Formula & Space group & System & Method & Remark & Result & observed \\
\hline
orthorhombic BaCaMgSb₂ & Cmc2₁ & - & r2SCAN+rVV10 & - & magnetic moment per atom 0.00 μ_B/atom & - \\
Ca2AlO3Br & P4/nmm & wavelength: 150, thickness: 2000, diameter: 50, bias: 3, gap: HSE06, bands: semilocal & a photodiode's simulation (drift-diffusion, with HSE06's gap and AMSET on r2SCAN's bands) & - & PD bandwidth 1.14 GHz; QE at 150 nm 100 %; bandwidth-efficiency product 1.14 GHz; saturation current density J_sat 106.3 A/cm² & - \\
luzonite-type InGa₃P₄ & - & - & DD-RSH-CAM with spin-orbit coupling & - & calculated E_gap 2.11 eV & - \\
cubic ZnO₂ & - & - & DFT-r2SCAN & - & magnetic moment per atom 0.00 μ_B/atom & - \\
Ca2HfO4 & Pbam & - & r2SCAN, at 300 K with vibrations & - & equilibrium volume at 300 K (r2SCAN + phonons) 13.27 Å^3/atom & - \\
CdTl2GePo4 & I-42m & - & r2SCAN+rVV10 & - & bulk modulus B 27 GPa & - \\
trigonal Pt₂Cu & P-3m1 & - & DFT-r2SCAN & - & crystallographic density D_x 17.69 g/cm³; formation energy ΔE_cp relative to the most competing phases 33 meV atom⁻¹; cohesive energy 5.21 eV atom⁻¹; total DOS at the Fermi energy 0.98 per eV per atom & - \\
Ni2Ru & C2/m & - & DFT-r2SCAN & - & largest site-resolved magnetic moment 0.61 μB; net magnetization 0.43 T; unsigned degree of spin polarisation at E_F 31 %; lowest energy among non-FM spin configurations, referenced to FM 10 meV per magnetic atom & - \\
hexagonal ZrTe & P-6m2 & - & DFT-r2SCAN & - & transport spin polarization (negative if minority spins dominate) 0.00 %; smallest principal plasma frequency 0.95 eV; ω_p (maximum over directions) 1.19 eV; resistivity–MFP product 156.0 10⁻¹⁶ Ω m²; resistivity × electron MFP, best axis 126.8 10⁻¹⁶ Ω m²; ρλ figure of merit along the least favorable axis 176.4 10⁻¹⁶ Ω m² & - \\
orthorhombic CaF₂ & Pnma & - & rev-vdW-DF2 & - & crystallographic density D_x 3.49 g/cm³; formation energy ΔE_cp relative to the most competing phases 33 meV atom⁻¹ & CaF2 (CaF2 type, Fm-3m): density = 3.18 g/cm³ \\
cubic MgRhP(111) & P2₁3 & - & DFT-r2SCAN & - & E_surf 0.80 J m⁻² & - \\
rhombohedral InSn₄Te₅ & R-3m & - & r2SCAN+rVV10 & - & formation energy -0.30 eV atom⁻¹ & - \\
CuMgAuSiTe4 & I-4 & - & AMSET without the carriers' screening of phonons (r2SCAN's bands fitted to HSE06's, with spin-orbit coupling) & - & ratio of POP to total scattering rate for holes in the pristine crystal at T = 600 K 95 %; p-type power factor anisotropy at 600 K (AMSET, best-axis peak over worst-axis value at the same doping) 1.2; AMSET best-axis power factor S²σ at optimal hole doping at 600 K 22.8 μW/(cm K²); AMSET electrical conductivity at 600 K for a hole concentration of 10¹⁹ cm⁻³ 82 S/cm; μ_p from AMSET at 600 K and 10¹⁹ holes/cm³ 51 cm2/V·s & - \\
orthorhombic Nd₃FeO₆ & Cmc2₁ & - & r2SCAN+U with the gap of HSE06, with independent particles & - & extinction coefficient κ of the film at a wavelength of 248 nm 0.21; n (film, λ = 248 nm) 2.50 & - \\
LiCuIn2Se4 & I-4 & - & r2SCAN+rVV10 & - & bulk modulus B 49 GPa & - \\
rhombohedral NaLaSe₂ & R-3m & - & DFT-r2SCAN & - & magnetic moment per atom 0.00 μ_B/atom & - \\
tetragonal CdBe₄Te₅ & I-4 & temperature: 300 & r2SCAN+rVV10 & - & c-axis lattice thermal conductivity at 300 K from the Boltzmann transport equation with r2SCAN 11.40 W/m·K & - \\
tetragonal Fe₅Ir₃ & P4/mmm & - & DFT-r2SCAN & - & bulk modulus B 235 GPa & - \\
tetragonal Ti₄CrBi₂(110) & I4/mcm & - & r2SCAN+rVV10 & - & WF 4.99 eV & - \\
monoclinic Ca₂V₃O₈ & C2/m & temperature: 300 & DFT-HSE06 & without scattering by spins, k-mesh untested & lattice thermal conductivity along the most conductive direction at 300 K from the Boltzmann transport equation with HSE06 5.72 W/m·K; direction-averaged LTC in the isotopically pure limit at 300 K (phonon BTE at the HSE06 level) 5.14 W/m·K; HSE06 lattice thermal conductivity in the a direction at 300 K from the phonon BTE 4.96 W/m·K; lattice thermal conductivity κ_b at 300 K from HSE06 BTE calculations 4.73 W/m·K; lattice thermal conductivity along the c axis at 300 K (BTE, HSE06) 5.70 W/m·K & - \\
tetragonal Hf₂CuGe₂(110) & P4/mbm & - & DFT-r2SCAN & - & WF 4.03 eV & - \\
orthorhombic BaYCuSe₃ & Cmcm & - & an optimally tuned hybrid (PBE-based, with a spin-orbit correction) & - & calculated energy difference ΔE_g between the smallest direct and fundamental band gaps using the optimally tuned (OT) hybrid 0.31 eV & - \\
Ba2ZnAs2 & Ibam & (010) surface & r2SCAN+rVV10 & - & E_surf 0.47 J m⁻² & - \\
rhombohedral SnAsTe₃ & R3m & - & optB86b-vdW & - & magnetic moment per atom 0.00 μ_B/atom & - \\
tetragonal Ni₅SbTe₂ & I4/mmm & - & r2SCAN+rVV10 & - & volume per atom 16.9 Å^3/atom & - \\
rhombohedral Na₂N₂F & R-3m & - & DFT-r2SCAN & - & unscreened plasma frequency ω_p from the r²SCAN functional 2.40 eV; ρ(300 K) for 8 nm × 8 nm wire from r2SCAN 47.1 μΩ-cm; electron-phonon resistivity at 77 K in the Ziman approximation 8.68 μΩ-cm; electron transport lifetime τ_tr at 300 K (Drude model, r2SCAN) 16.6 fs; r2SCAN phonon-limited TCR at 300 K 0.358 % per K; maximum-to-minimum directional resistivity ratio from the r²SCAN functional 30.32 & - \\
orthorhombic Cs₂WO₄ & Pnma & - & r2SCAN+rVV10 & - & formation energy -2.41 eV atom⁻¹ & - \\
HfTa3C4 & Cmmm & (201) surface & DFT-PBEsol & - & WF 3.53 eV & - \\
orthorhombic Rb₂PbO₃ & Cmc2₁ & - & r2SCAN+rVV10 & - & volume per atom 20.0 Å^3/atom & volume = 20.34 Å³/atom (diffraction) \\
monoclinic Rb₄Hf₃S₁₄(31-3) & C2/c & - & r2SCAN+rVV10 & - & E_surf 0.34 J m⁻² & - \\
HfGeO3 & R-3 & - & HSE06+D3 & - & volume per atom 15.1 Å^3/atom & - \\
Gd2S3-type Sc₂O₃ & - & - & a fit to the RPA's screening (on r2SCAN's bands) & - & inverse screening length 1.49 Å⁻¹ & - \\